When As1 La1 Na1 O2 Ru1 Te1 Th1 (P4/nmm) is calculated with r2SCAN with the coupling to phonons, the linear specific heat coefficient at the r2SCAN level is 7.15 mJ/(mol K²).

When NaAgAl2O4 (P21) is calculated with r2SCAN+rVV10, the vertical energy gap from the conduction band edge to the next band up is 3.94 eV, the smallest energy separation to the next band among states near the valence band maximum is 0.00 eV, the lowest hole effective mass in any crystal direction is 3.04 m_e, the largest principal effective mass of holes is 9.68 m_e, the depth of the highest opposite-spin valence state below the valence band maximum is 0.00 eV and the splitting between the top two valence bands at the VBM is 0.14 eV.

When a (112̄0) slab of Al4 Ir3 Os1 (R3̄m) is calculated with r2SCAN meta-GGA, the work function is 5.06 eV.

When LiY3MgAs4 (P2/m) is calculated with Boltzmann equation in r2SCAN+rVV10 (remark: without scattering by electrons), the ratio of maximum to minimum directional lattice thermal conductivity at 300 K from the Boltzmann transport equation with the r2SCAN functional is 1.54, the smallest principal value of the lattice thermal conductivity tensor at 300 K from the Boltzmann transport equation with r²SCAN is 7.56 W/m-K and the direction-averaged lattice thermal conductivity κ_L at 300 K from dispersion-corrected r2SCAN is 9.8 W/m-K.

When Ni2 P2 Sr1 (I4/mmm) is calculated with r2SCAN meta-GGA, the net magnetic moment μ is 0.00 μB/atom.

We ran r2SCAN+U on Pb2Mn2Si2O9 (Pca21) and found that its theoretical smallest direct band-gap energy E_g,dir is 1.74 eV.

When PbHfV2O8 (P-1) (temperature: 300) is calculated with Boltzmann equation in PET-MAD, on a structure that the potential relaxed and DFT didn't, the orientationally averaged κ_ph at T = 300 K from the BTE with MLIP force constants is 1.63 W/m-K, the MLIP-BTE lattice thermal conductivity κ_L in the best-conducting direction at 300 K is 1.90 W/m-K, the lowest directional lattice thermal conductivity at 300 K from the Boltzmann transport equation with a machine-learning interatomic potential is 1.42 W/m-K, the κ_ph anisotropy ratio (max/min, 300 K, MLFF + BTE) is 1.34, the average lattice thermal conductivity without isotope scattering at 300 K from the Boltzmann transport equation with a machine-learned interatomic potential is 1.63 W/m-K and the average fractional linewidth Γ/ω at T = 300 K from the phonon BTE with an ML potential is 3.29 %.

When Mg1 Mn1 O3 (Cmcm) is calculated with r2SCAN+U (remark: the magnetic order is undecided), the largest atom-resolved magnetic moment is 2.62 Bohr magnetons, the μ_0M is 0.78 T and the FM stabilisation energy against the most favourable competing order is 0.0 meV per magnetic atom. In experiments on Mg1 Mn1 O3 (R-3), the ordered moment is 2.527 μB (for Mn, 3 K, powder neutron diffraction).